Computed values

crystal; space group; case; functional; remark; result; expt.
rhombohedral potassium zinc mercury antimonide (K3ZnHg2Sb3); R32; -; PBE; -; formation energy from the elements -0.37 eV per atom; -
rock-salt HfN; Fm-3m; -; PBEsol; -; a 4.507 Å; a = 4.52 Å (fcc)
tetragonal Si5C; I-4m2; substitutional phosphorus on the silicon site (site 2 of 3), 1 in 45; r2SCAN; -; DOS near E_F (about ±0.4 eV) 0.108 states/eV per atom; -
rhombohedral ordered Cd0.5Zn0.5S0.5Se0.5(11-20) surface; R3m; 10.0 Å film; PBEsol; -; CBM depth below vacuum 4.15 eV; -
MoPt2-type VNi2(010) surface; -; 3.5 Å film; PBEsol; -; "mean distance to the closest neighbouring atom 2.383 Å; film thickness t from the outermost nuclear positions 1.727 Å; shortest interatomic contact 2.383 Å"; -
GaAlO3; R-3; (10-11) surface, 8.1 Å film; HSE06@PBE; -; ionisation energy 8.62 eV; -
D0a Cu3Al; -; -; PBE; -; "a 4.243 Å; b-axis length 5.217 Å; c-axis lattice parameter 4.531 Å; density 7.207 g/cm^3; mean distance to the closest neighbouring atom 2.600 Å; shortest interatomic contact 2.598 Å"; -
orthorhombic ordered CuHg0.5Zn0.5; Pmmm; -; PET-MAD-S 1.6 (machine-learned potential); without LO-TO splitting; ω_max(Γ) 192 cm-1; -
tetragonal ordered Hf0.5Zr0.5SiS; P4mm; substitutional tin on the zirconium site, 1 in 4; PBE; doubtful; substitutional energy 4.79 eV; -
monoclinic Ta3Ge2Si4(001) surface; C2; 20.0 Å film; PBE; -; "mean distance to the closest neighbouring atom 2.602 Å; film thickness t from the outermost nuclear positions 18.36 Å; shortest interatomic contact 2.520 Å"; -
Sn2GeTeSe5; -; freestanding sheet; LDA; doubtful; electron work function 5.40 eV; -
orthorhombic cobalt monoboride; Pnma; -; PET-OMat-S (machine-learned potential); -; cell volume per atom 7.8 Å³/atom; volume 7.86 Å³/atom (diffraction)